Calculated properties

## V3PO7 (R3m), (11-20) face, 12.0 Å thick layer
HISS results
electron affinity: 2.86 eV

## Mg4RhPd2Au (R-3m), (11-20) face, 4.5 Å thick layer
GGA-PBEsol results
work function: 3.83 eV

## Mg3S2Se (Cc), neutral missing Mg atom (v(Mg)) (site 2 of 3), 72-atom supercell, elemental reference states
r²SCAN results
formation energy: 6.44 eV

## InAl2GaAs2Sb2 (Cm)
HSE results
hole mass (harmonic mean over directions): 0.207 m_e
energy of mixing from InAl3As2Sb2 and InGa3As2Sb2 in the Cm structure: -7.424 meV/atom

## germanium diiodide (P63mc), Ga-for-Ge substitution (Ga(Ge)), 1 out of 8
DFT-LDA results
theoretical widest gap near the Fermi level: 1.102 eV
theoretical gap between filled and empty levels: 0.000 eV
experimental value: undoped GeI2 (P-3m1): band gap = 2.59 eV (optical measurement)

## Zr2Ti2CrN5 (I4mm), neutral missing Zr atom (v(Zr)) (site 2 of 2), cell size N_atoms = 50
r²SCAN results
remark: not the ground state
mean outward shift of the defect site's first shell of neighbours: 0.077 Å
largest shift of a host atom: 0.146 Å

## Ni2As (Fm-3m), (111) face, 12.5 Å thick layer
SOGGA results
surface energy: 1.10 J/m²

## TaFe4Rh (F-43m)
mBEEF results
density of states within about 0.4 eV of the Fermi level: 0.876 states/eV per atom
spin polarisation near the Fermi level: -27.68 %
largest spin moment on one atom: 2.230 μB

## ZrTa3Ga2 (Fmm2), (110) face, 4.5 Å thick layer
AM05 results
work function: 3.77 eV

## MoN (P63/mmc), Ta substituting for Mo (site 2 of 2), 1 in 16
r²SCAN results
substitution energy: -1.92 eV

## Nb5Au (P2/m)
optB88-vdW results
density of states within about 0.4 eV of the Fermi level: 0.947 states/eV per atom

## Ta4Re3Ir (Pmmm)
vdW-DF3-opt1 results
remark: doubtful: it includes the strain energy of another functional's geometry
formation energy: -0.38 eV per atom

## MgHgTe2 (Pmn21), (100) face, 9.2 Å thick layer
WC results
remark: doubtful: it includes the strain energy of another functional's geometry
surface energy: 0.32 J/m²

## ferroferric oxide (Amm2), Pt-for-Fe substitution (Pt(Fe)) (site 1 of 2), 1 out of 18
r²SCAN results
lattice constant a: 9.929 Å
lattice constant b: 2.809 Å
lattice constant c: 9.791 Å
change in volume per atom: 1.512 %

## CoTeBr (Pmmn), neutral Br-on-Te antisite (Br(Te)), cell size N_atoms = 24
r2SCAN+rVV10 results
density of states within about 0.4 eV of the Fermi level: 0.461 states/eV per atom
spin polarisation near the Fermi level: -7.79 %
net spin moment of the cell: 1.688 μB
largest spin moment on one atom: 0.687 μB

## Cu3Au-type MgPt3, neutral missing Mg atom (v(Mg)), cell size N_atoms = 32
r2SCAN+SOC results
density of states within about 0.4 eV of the Fermi level: 0.763 states/eV per atom